compound	space group	system	method	remark	ionisation energy [eV]	expt.
Pb2CdS3	Immm, no. 71	(001) face, 18.2 Å thick	DFT (r2SCAN)	-	4.47	-
AgInP2Se6	P-31c, no. 163	isolated sheet, layer count 4	HISS	-	6.39	-
rutile hafnia	P42/mnm, no. 136	(001) face, 4.8 Å thick	DFT (r2SCAN)	-	4.96	-
Zr3TiS8	R-3m, no. 166	isolated sheet, 1L	HSE12s	-	7.02	-
CaH2F4	Fddd, no. 70	(010) face, 10.1 Å thick	DFT (LDA)	-	8.90	-
WMoS2Te2	-	isolated sheet	HSE12s	doubtful	4.79	-
Cu2MoSe4	I-42m, no. 121	isolated sheet, layer count 2	r2SCAN+rVV10	-	5.47	-
CsNaPtAs2	Cmcm, no. 63	(100) face, 10.2 Å thick	DFT (r2SCAN)	-	1.91	-
LiAuS2	C2/m, no. 12	(100) face, 13.4 Å thick	DFT (r2SCAN)	-	6.19	-
ThOHCl	R-3m	sheet, 1 layer	DFT (LDA)	-	7.98	-
Na2InGaSe4	I-4, no. 82	(100) face, 16.8 Å thick	optB88-vdW	-	5.65	-
GeSi2	P21/m, no. 11	(010) face, 7.8 Å slab, dangling bonds saturated with H	DFT-PBEsol	-	4.62	-
Bi3GaO6	P21/c	(001) surface, 4.1 Å film	DFT (r2SCAN)	doubtful: the cell's symmetry or starting geometry may have kept it from a lower structure	4.88	-
MgAg2SiSSe3	Cm, no. 8	(010) face, 4.1 Å thick	DFT (r2SCAN)	-	5.78	-
Ge3SSeTe	Cm, no. 8	(010) face, 4.0 Å thick	DFT-PBEsol	-	4.91	-
MoSSe	-	phosphorus incorporated on the selenium sublattice (P_Se) in a sheet, 1 out of 12	hybrid DFT (HSE06)	-	5.98	-
Al2Se5	C2/m, no. 12	isolated sheet, layer count 4	r2SCAN+D3(BJ)	-	5.53	-
6H-lead(II) iodide	-	isolated sheet, 1L	PBE0@PBE	-	7.24	-
cadmium stannate	C2/m, no. 12	(010) face, 8.2 Å thick	HISS+SOC	-	7.04	-
lead(IV) sulfide	-	slab cut parallel to the (010) plane, roughly 10 Å in thickness, outermost Pb sites occupied by Ge	DFT (r2SCAN)	-	4.69	-
ceria (cerium dioxide)	Fm-3m, no. 225	(111) face, 6.2 Å thick	DFT (r2SCAN)	-	6.48	CeO2 (Fm-3m): ionisation energy 7.7 eV (film, (111) face, photoelectron spectroscopy)
KLiCrO4	I-4	(100) surface, 11.0 Å film	DFT-PBEsol	-	5.67	-
FeCN2	P63/mmc	(11-20) surface, 6.1 Å film	hybrid DFT (HSE06)	not the ground state; doubtful	5.19	-
CsKPdH4	I-4m2, no. 119	(100) face, 15.2 Å thick	r2SCAN+D3(BJ)-ATM	-	4.50	-
CaInBr3	Cmcm, no. 63	(110) face, 8.0 Å thick	optB86b-vdW	-	6.08	-
NaPbIrH6	F-43m, no. 216	(110) face, 5.2 Å thick	optB88-vdW	-	5.02	-
CaPdBN	P4/nmm, no. 129	(100) face, 9.3 Å thick	HISS	-	3.14	-
wurtzite indium nitride	P63mc, no. 186	(10-10) face, 6.1 Å thick	hybrid DFT (HSE06)	-	5.73	-
HgZn4SeTe4	Cm, no. 8	(010) face, 6.4 Å thick	DFT (r2SCAN)	-	5.50	-
copper(III) oxide	Fdd2, no. 43	(110) face, 11.2 Å thick	hybrid DFT (HSE06)	-	8.17	-
In3As2Sb	Cmc21, no. 36	(110) face, 4.3 Å thick	hybrid DFT (HSE06)	-	5.57	-
Fr2Tl3I5	C2/m, no. 12	(010) face, 7.6 Å thick	HSEsol	-	5.23	-